Simulation summary

Experimentally, unstrained Co2FeSi (full Heusler, Fm-3m) has a saturation moment per atom of 1.48 μB. r²SCAN+SOC gives Co2FeSi (Fm-3m) (-2.4% uniaxial strain along [001]) a total magnetic moment per atom of 1.49 Bohr magnetons per atom.

MS2 predicts that MnSn2 (I4/mcm) has a total magnetic moment per atom of 0.88 Bohr magnetons per atom.

hybrid DFT (HSE06) predicts that hexagonal gadolinium(III) oxide (P-3m1) (sheared by +2.25% between the [1-100] and [0001] axes) has a total magnetic moment per atom of 2.80 Bohr magnetons per atom.

DFT (LDA) predicts that FeVF6 (Fm-3m) (lattice parameters set to FeNbF6 values) (remark: doubtful: the cells may be in different spin or electronic states, so their differences needn't come from the stated change) has a total magnetic moment per atom of 0.75 Bohr magnetons per atom.

DFT (PBEsol) predicts that Ti2GaAl (Fm-3m) (lattice parameters set to Sc2GaAl values) has a total magnetic moment per atom of 0.23 Bohr magnetons per atom.

vdW-DF2 predicts that MnF2Cl2 (P2/c) (at 4.5 GPa) has a total magnetic moment per atom of 0.60 Bohr magnetons per atom.

DFT (LDA) predicts that Co4FeNi3 (Im-3m) has a total magnetic moment per atom of 1.31 Bohr magnetons per atom.

r²SCAN+rVV10 predicts that TaFe4Pd (F-43m) has a total magnetic moment per atom of 1.51 Bohr magnetons per atom.

DFT (r2SCAN) predicts that FePt2Ni (P4/mmm) has a total magnetic moment per atom of 1.29 Bohr magnetons per atom.

SCAN gives NaFeO6Cl (P312) a total magnetic moment per atom of 0.22 Bohr magnetons per atom.

DFT (LDA) gives MnFe2Pt3 (P2/m) (remark: not the ground state) a total magnetic moment per atom of 1.69 Bohr magnetons per atom.

HSE06+D3(BJ) predicts that Cu2Si2S3O3 (Pmm2) has a total magnetic moment per atom of 0.20 Bohr magnetons per atom.

DFT (r2SCAN) gives Fe3PdC (Pm-3m) a total magnetic moment per atom of 1.75 Bohr magnetons per atom.

MS-B86bl predicts that NiCrF6 (R-3) (remark: not the ground state) has a total magnetic moment per atom of 0.50 Bohr magnetons per atom.

DFT (r2SCAN) gives La4CoIr3Ge4 (I-42m) a total magnetic moment per atom of 0.08 Bohr magnetons per atom.

DFT (r2SCAN) gives CoNiAg4 (P4/mmm) (lattice parameters set to CoNiCu4 values) a total magnetic moment per atom of 0.26 Bohr magnetons per atom.

DFT (PBEsol) gives Ti3CuZn2 (P4mm) a total magnetic moment per atom of 0.05 Bohr magnetons per atom.

PBEsol+SOC predicts that Ce2O2Te (P-3m1) has a total magnetic moment per atom of 0.38 Bohr magnetons per atom.

r²SCAN50 gives CsRb3Ni2O4 (Amm2) a total magnetic moment per atom of 0.40 Bohr magnetons per atom.

AM05+SOC gives MgVO2 (C2/m) (-1% uniaxial strain along [100]) a total magnetic moment per atom of 0.00 Bohr magnetons per atom.

DFT (r2SCAN) gives ScMnCo4 (F-43m) a total magnetic moment per atom of 1.67 Bohr magnetons per atom.

DFT (PBEsol) gives Ba2LaRuO6 (R-3) (remark: not the ground state) a total magnetic moment per atom of 0.30 Bohr magnetons per atom.

Experiment gives Fe2CoGe (F-43m) a saturation moment per atom of 1.25 μB (polycrystal, 5 K, SQUID magnetometry at 5 T). DFT (PBEsol) gives Fe2CoGe (C2/m) (remark: doubtful: it relaxed to a cell whose proportions differ from the given one's by over 8%) a total magnetic moment per atom of 1.27 Bohr magnetons per atom.

DFT (r2SCAN) predicts that VNiPt2 (P4/mmm) has a total magnetic moment per atom of 0.28 Bohr magnetons per atom.

BLYP predicts that Zr2Nb2CoIrSi4 (C222) has a total magnetic moment per atom of 0.12 Bohr magnetons per atom.

DFT (PBEsol) predicts that MgMnCo2 (P4/mmm) (biaxially strained by -0.75% in the (001) plane) has a total magnetic moment per atom of 0.82 Bohr magnetons per atom.

DFT (LDA) gives Ta2FeCoNi4 (Cmmm) a total magnetic moment per atom of 0.24 Bohr magnetons per atom.

DFT (r2SCAN) predicts that VSe2 (P42/mnm) (remark: doubtful: it relaxed to a cell whose proportions differ from the given one's by over 8%) has a total magnetic moment per atom of 0.35 Bohr magnetons per atom.

BLYP gives manganese(II) hexafluorotitanate (MnTiF6) (R-3) (lattice parameters set to MnNiF6 values) a total magnetic moment per atom of 0.62 Bohr magnetons per atom.

SCAN+rVV10 predicts that ZrV2S4Se2 (P-3m1) (biaxially strained by -0.75% in the (0001) plane) has a total magnetic moment per atom of 0.23 Bohr magnetons per atom.

r²SCAN+rVV10 gives MnO (Cmc21) (-3% biaxial strain in the (001) plane) a total magnetic moment per atom of 0.00 Bohr magnetons per atom.

vdW-DF-C09 predicts that FeGa (Cmcm) (remark: not the ground state) has a total magnetic moment per atom of 0.97 Bohr magnetons per atom.